DFT results

Formula	Symmetry	Case	Functional	Remark	Result	experimental value
Lu2Co3Al5	Ibam	-	DFT-PBE	-	cell parameter a 9.487 Å; unit-cell parameter b 12.50 Å; lattice constant c 5.407 Å	-
diamond cubic silicon	Fd-3m	-	vdW-DF2	-	calculated band gap E_g 0.95 eV	band gap 1.12 eV (cubic, 298 K)
Pb4S3Te	R-3m	-	DFT (LDA)	-	V/N 26.2 Å3/atom	-
α-beryllium chloride	Ibam	-	PBE+D3(BJ)	-	cell parameter a 5.188 Å; unit-cell parameter b 9.802 Å; lattice constant c 5.193 Å; crystal density 2.010 g/cm3; avg. NN distance r_NN 2.027 Å; shortest Be–X distance (X any atom) 2.027 Å	a = 5.285, b = 9.807, c = 5.227 Å (diffraction, on the paper's own axes), density 1.9 g/cm³ (orthorhombic, 298 K)
boron phosphide	P-6m2	-	PW91	doubtful: it includes the strain energy of another functional's geometry	energy difference ΔE with respect to the zincblende phase 1334 meV/atom	-
TaSnSe2S2	-	ultrathin sheet	DFT-PBEsol	-	calculated band gap E_g 0.00 eV	-
O3-type NaRuO2	-	uniaxially strained by -1.5% along [0001]	RPBE	-	largest on-site spin moment 0.832 μ_B	-
Pd	Fm-3m	-	rSCAN	-	bulk modulus 189 GPa	bulk modulus 195 GPa
LuNi5	P6/mmm	ε_biax = +2.4% in the (11-20) plane	DFT-PBEsol	-	density of electronic states g(E) within roughly 0.2 eV on either side of the Fermi level 1.063 states/eV per atom; spin polarisation near the Fermi level -25.65 %; largest on-site spin moment 0.340 μ_B; strain energy 13.82 meV/atom; mean in-plane stress (negative in compression) 7.029 GPa	-
Ta2Mo	Fmmm	-	EAM (force field)	-	G_H 81.37 GPa; E_Hill 216.9 GPa; Poisson's ratio (Voigt–Reuss–Hill average) 0.333; v_L (polycrystal) 4.677 km s⁻¹; polycrystalline transverse sound velocity 2.341 km s⁻¹; Debye temperature (elastic) 303.7 K	-
HfTi2SiO8	C2/m	-	MACE-MPA-0 (machine-learned potential)	-	lowest optical phonon frequency at Γ (imaginary shown as negative) -162.9 cm⁻¹	-
InCuO	P2/c	-	MACE-MPA-0 (machine-learned potential)	doubtful: it relaxed to a cell whose proportions differ from the given one's by over 8%	ΔH_f -0.57 eV per atom	-
CaSi2	Fm-3m	-	DFT (LDA)	-	density of electronic states g(E) within roughly 0.2 eV on either side of the Fermi level 0.413 states/eV per atom; mean Fermi velocity ⟨v_F⟩ 5.645 10⁵ m/s	-
zincblende cadmium telluride	F-43m	uniaxially strained by +2.4% along [110]	DFT-PBE	-	hole conductivity effective mass (directional harmonic mean) 0.143 m₀; strain energy 2.283 meV/atom; uniaxial tensile stress (negative in compression) 0.892 GPa	unstrained CdTe (F-43m): hole mass 0.72 m_e
Ta2WMoSe8	P3m1	ε_biax = +1.5% in the (0001) plane	PBE+D3(BJ)	-	V/N 21.1 Å3/atom	-
brookite (titanium dioxide)	-	ε_biax = +3% in the (100) plane	rigid-ion Morse (force field)	-	strain energy 20.63 meV/atom; mean in-plane stress (negative in compression) 9.623 GPa	-
Rb3AuO2	R-3c	-	PBE+D4	-	calculated band gap E_g 1.91 eV	-
Ta2NbBiO10	Pm	-	DFT-PBE	-	crystal density 6.570 g/cm3; avg. NN distance r_NN 1.929 Å; cell parameter a 3.963 Å; unit-cell parameter b 3.911 Å; lattice constant c 13.43 Å; cell angle beta (conventional cell) 90.06 degrees	-
Al3As2Sb	P3m1	ε_biax = -1% in the (0001) plane	SevenNet-0+D3(BJ) (machine-learned potential)	without LO-TO splitting	highest phonon wavenumber at q = 0 (without LO–TO splitting) 347 cm⁻¹	-
cubic gallium arsenide	-	ε_biax = -0.75% in the (110) plane	MACE-MPA-0 (machine-learned potential)	-	strain energy 1.105 meV/atom; mean in-plane stress (negative in compression) -1.010 GPa	-
Pt6GeSi2	P-62m	ε_biax = -1% in the (0001) plane	PET-OMat-S (machine-learned potential)	-	strain energy 1.445 meV/atom; mean in-plane stress (negative in compression) -1.572 GPa	-
Ag5Au3Sb4	Pmm2	-	DFT-PBEsol	-	density of electronic states g(E) within roughly 0.4 eV on either side of the Fermi level 0.356 states/eV per atom	-
Ta2Nb3N5	C2/m	under an applied pressure of 4 GPa	DFT-r2SCAN	-	V/N 10.6 Å3/atom	-
Ca2ZrSnO6	I4/m	-	DFT-PBE	-	ΔH_f -2.72 eV per atom	-
Ag3AuCu2Sn2	Pm	ε_biax = +3% in the (010) plane	DFT-PBEsol	-	density of electronic states g(E) within roughly 0.2 eV on either side of the Fermi level 0.265 states/eV per atom; mean in-plane stress (negative in compression) 2.347 GPa	-
KMgScN2	P-4m2	uniaxially strained by +2.4% along [001]	DFT-r2SCAN	without LO-TO splitting	highest phonon wavenumber at q = 0 (without LO–TO splitting) 503 cm⁻¹	-
SnPtTe4	P-3m1	-	optB88-vdW	without LO-TO splitting	highest phonon wavenumber at q = 0 (without LO–TO splitting) 154 cm⁻¹	-
CoCu3	Pmmm	+3% equibiaxial strain in (001), other strain components zero	DFT-PBE	-	density of electronic states g(E) within roughly 0.2 eV on either side of the Fermi level 0.933 states/eV per atom; mean Fermi velocity ⟨v_F⟩ 2.824 10⁵ m/s; spin polarisation near the Fermi level -67.21 %; largest on-site spin moment 1.656 μ_B; strain energy 22.17 meV/atom; mean in-plane stress (negative in compression) 9.303 GPa	-
BaSrTi2O6	Amm2	-	DFT-r2SCAN	doubtful	hole conductivity effective mass (directional harmonic mean) 1.237 m₀	-
Nb2SeTe3	P3m1	-	PBE+D3(BJ)	-	V/N 24.4 Å3/atom	-
ZrV2H4	I41/a	+1.2% biaxial strain in the (110) plane	MACE-MPA-0 (machine-learned potential)	-	V/N 8.6 Å3/atom	-
Si2N2O	Cmc21	+3% biaxial strain in the (001) plane	DFT (LDA)	-	calculated minimum direct band gap 4.591 eV	-